rock-salt YS [Fm-3m] by LAK → atomic volume 21.8 Å³/atom; vs experimental value: volume 20.65 Å³/atom (diffraction)
rhombohedral WReS2Se2 [R3m] by PBE+D3(BJ) → atomic volume 18.3 Å³/atom
TaVO4 [P-421m] by PET-OMat-S (machine-learned potential) → atomic volume 11.5 Å³/atom
orthorhombic IrNiGe2 [Pmn21], (001) in-plane biaxial strain of +2% by DFT (PBEsol) → atomic volume 14.6 Å³/atom
rhombohedral AgInSTe [R3m] by DFT (PBEsol) → atomic volume 22.6 Å³/atom
cubic TcO3 [Pm-3m] by DFT (PBE) (remark: doubtful) → atomic volume 13.2 Å³/atom
trigonal RuPt2Ni2Si4 [P3m1] by DFT (PBE) → atomic volume 15.0 Å³/atom
monoclinic Co3Al5 [Pm], (001) in-plane biaxial strain of +2% by PET-OMat-S (machine-learned potential) → atomic volume 13.3 Å³/atom
rhombohedral Cd2Mg3S4Te [R3m] by DFT (PBE) → atomic volume 26.1 Å³/atom
trigonal ordered Ga0.5Al0.5N [P3m1], -2% strain applied along the [1-100] axis by DFT (PBE) → atomic volume 11.1 Å³/atom
L21 AuCuZn2, +2% strain applied along the [111] axis by SevenNet-l3i5 (machine-learned potential) → atomic volume 14.8 Å³/atom; vs experimental value: unstrained AuCuZn2 (Fm-3m): volume 14.26 Å³/atom (diffraction)
half-Heusler TaFeSb, -1.5% strain applied along the [110] axis by DFT (PBE) → atomic volume 17.5 Å³/atom